{"formula": "InGeAlTe3", "sg": "P3m1, #156", "xc": "LDA", "average volume per atom [Å³ per atom]": 26.4}
{"formula": "Li7O2I3", "sg": "I4/mmm, #139", "xc": "vdW-DF3-opt1", "CBM effective mass [mₑ]": 0.86}
{"formula": "BaTeO3", "sg": "P2_1/m, #11", "xc": "PBEsol+D3(BJ)", "average volume per atom [Å³ per atom]": 17.4, "observed": "volume = 18.76 Å³/atom (diffraction)"}
{"formula": "rock-salt BaO", "xc": "HSE06", "calculated band-gap energy [eV]": 3.32, "observed": "band gap = 4.0 eV (rocksalt)"}
{"formula": "KHF2", "sg": "R-3m", "xc": "r²SCAN", "remark": "doubtful: two programs disagree under PBEsol; without LO-TO splitting", "highest Γ-point phonon frequency [cm-1]": 1353, "observed": "KHF2 (I4/mcm): highest zone-centre phonon = 1450 cm⁻¹ (infrared absorption between 90 and 293 K)"}
{"formula": "Mo6As5P", "sg": "P-62m, #189", "xc": "PBEsol", "average volume per atom [Å³ per atom]": 15.5}
{"formula": "SnPb3SSe2Te", "sg": "Pmm2", "xc": "r²SCAN", "density [g/cm³]": 7.344, "mean distance to the closest neighbouring atom [Å]": 2.970, "lattice parameter along the a axis [Å]": 4.355, "unit-cell parameter b [Å]": 6.210, "c lattice constant [Å]": 8.845, "avg. distance from Pb to its 6 NNs [Å]": 3.120}
{"formula": "NaInSe2", "sg": "P-3m1, #164", "case": "-3% biaxial strain in the (0001) plane, other dimensions held", "xc": "HSE06", "calculated band-gap energy [eV]": 2.07}
{"formula": "YGa2AlN4", "sg": "Pm, #6", "xc": "SevenNet-l3i5 (machine-learned potential)", "remark": "without LO-TO splitting", "highest Γ-point phonon frequency [cm-1]": 757}
{"formula": "HfWSSe3", "sg": "P3m1, #156", "xc": "SCAN", "calculated band-gap energy [eV]": 0.00}
{"formula": "AgPt3", "sg": "Pmmm", "xc": "PET-OMAD-S (machine-learned potential)", "bulk modulus B [GPa]": 215}
{"formula": "Sc4HfTiIr6", "sg": "C2/m, #12", "xc": "HSE06", "calculated band-gap energy [eV]": 0.00}
{"formula": "Zr3Ti3CoSe2", "sg": "P-62m, #189", "xc": "PBEsol+DMFT", "calculated band-gap energy [eV]": 0.00}
{"formula": "Ba2Cu2CoO2S2", "sg": "I4/mmm", "xc": "HSE06", "calculated band-gap energy [eV]": 0.00}
{"formula": "CdHg2Zn2Se5", "sg": "I-4m2, #119", "xc": "r²SCAN", "average volume per atom [Å³ per atom]": 26.5}
{"formula": "Nb3S2", "sg": "I4/mmm, #139", "xc": "rVV10", "elastic constant C33 [GPa]": 53.24, "elastic constant C44 [GPa]": 23.90, "Poisson's ratio (Hill)": 0.223}
{"formula": "YScAg4", "sg": "C2/m", "case": "+1% biaxial strain in the (010) plane", "xc": "r²SCAN", "remark": "without LO-TO splitting", "highest Γ-point phonon frequency [cm-1]": 216}
{"formula": "CdGaAsSe", "sg": "R3m, #160", "xc": "PET-OMat-S (machine-learned potential)", "average volume per atom [Å³ per atom]": 26.6}
{"formula": "TaTiNb4Si4", "sg": "P4/m, #83", "case": "+1% biaxial strain in the (001) plane", "xc": "r²SCAN", "frequency of the lowest Γ-point optical mode (negative values denote imaginary frequencies) [cm-1]": 105.3}
{"formula": "In5PAs4", "sg": "I-4m2", "case": "-1.2% biaxial strain in the (001) plane", "xc": "GFN1-xTB (tight binding)", "E_strained − E_unstrained [meV per atom]": 1.308, "average in-plane normal stress (+ tensile, − compressive) [GPa]": -0.620}
{"formula": "In4AlN2As3", "sg": "R3m, #160", "xc": "HSE06", "density of states within about 0.2 eV of the Fermi energy [states/eV per atom]": 0.092}
{"formula": "LiBaP", "sg": "P-6m2", "xc": "r²SCAN", "remark": "doubtful", "static εr": 21.2}
{"formula": "FePt2Ni", "sg": "P4/mmm, #123", "xc": "HSE06", "ΔEf [eV/atom]": -0.51}
{"formula": "Ga7P3As3Sb", "sg": "R3m", "xc": "r²SCAN", "remark": "without LO-TO splitting", "highest Γ-point phonon frequency [cm-1]": 376}
{"formula": "Sc2AlN3", "sg": "P-3m1", "xc": "PBEsol", "calculated lowest direct bandgap [eV]": 1.743}
{"formula": "LaNiAl4Ge2", "sg": "R-3m", "case": "+2% biaxial strain in the (0001) plane", "xc": "PBEsol", "remark": "without LO-TO splitting", "highest Γ-point phonon frequency [cm-1]": 329}
{"formula": "ScAuAg", "sg": "I4mm, #107", "xc": "r²SCAN", "frequency of the lowest Γ-point optical mode (negative values denote imaginary frequencies) [cm-1]": 109.0}
{"formula": "TaNbAs2", "sg": "Pc", "xc": "LDA", "average volume per atom [Å³ per atom]": 16.8}
{"formula": "NaCaLuH6", "sg": "P-6, #174", "case": "-1% biaxial strain in the (0001) plane", "xc": "PET-OMat-S (machine-learned potential)", "E_strained − E_unstrained [meV per atom]": 0.769, "average in-plane normal stress (+ tensile, − compressive) [GPa]": -1.137}
{"formula": "MgTi2Zr", "sg": "P4mm, #99", "xc": "LDA", "ΔEf [eV/atom]": 0.03}
{"formula": "ordered Si0.3Ge0.7", "sg": "R3m, #160", "xc": "PBEsol", "frequency of the lowest Γ-point optical mode (negative values denote imaginary frequencies) [cm-1]": 47.69}
{"formula": "Sn2PbSi", "sg": "C2/m, #12", "xc": "HSE06", "average volume per atom [Å³ per atom]": 32.1}